| Compound | Space group | System | lab value | Theory | Remark | Result |
|---|---|---|---|---|---|---|
| tetragonal rutile vanadium dioxide | - | -2% axial strain in the [001] direction | - | GGA-PBEsol | - | net magnetic moment μ 0.32 μB per atom |
| BaPbZrNbO6 | Pmm2 | - | - | GGA-PBEsol | - | near-Fermi-level density of states (DOS, window half-width ≈ 0.2 eV) 0.288 states/eV per atom |
| Sc2Ru3Pd3C2 | P-4m2 | - | - | GGA-PBE | - | near-Fermi-level density of states (DOS, window half-width ≈ 0.2 eV) 0.551 states/eV per atom |
| Pb2ZrNbO6 | R3m | - | - | rSCAN | doubtful: it includes the strain energy of another functional's geometry | energy per atom referenced to the P4/mmm structure -13.58 meV/atom |
| MgAg2VF7 | Imma | - | - | r²SCAN | - | max. atomic spin moment m_s 1.860 μB |
| GaAl3As3Sb | Ima2 | - | - | GGA-PBE | - | m_h* (harmonic average over directions) 0.190 m₀ |
| rock-salt lithium iodide | - | - | melting point = 742 K (evaluated literature value) | r²SCAN | - | temperature of fusion (T_fus) 582.5 K |
| NbMoTe4 | P-6m2 | - | - | rev-vdW-DF2 | - | density ρ 7.472 g/cc; average nearest-neighbour interatomic distance 2.768 angstrom; cell length a 3.605 angstrom; lattice parameter c 13.81 angstrom; average Nb-site bond length (6 nearest neighbors) 2.792 angstrom |
| Pb2ZnS2Se | P3m1 | - | - | GGA-PBE | - | average volume per atom 25.3 Å^3/atom |
| BiSbSTe2 | R3m | - | - | LDA | - | theoretical energy band gap 0.27 eV |
| TiVSi4 | Amm2 | -2.4% biaxial strain parallel to (010) | - | SevenNet-l3i5 (machine-learned potential) | - | energy relative to the unstrained structure 7.507 meV/atom; average in-plane stress (tensile positive) -3.584 GPa |
| gallium selenide (GaSe) | - | 2D sheet | - | GGA-PBEsol | - | theoretical lowest direct bandgap 2.200 eV |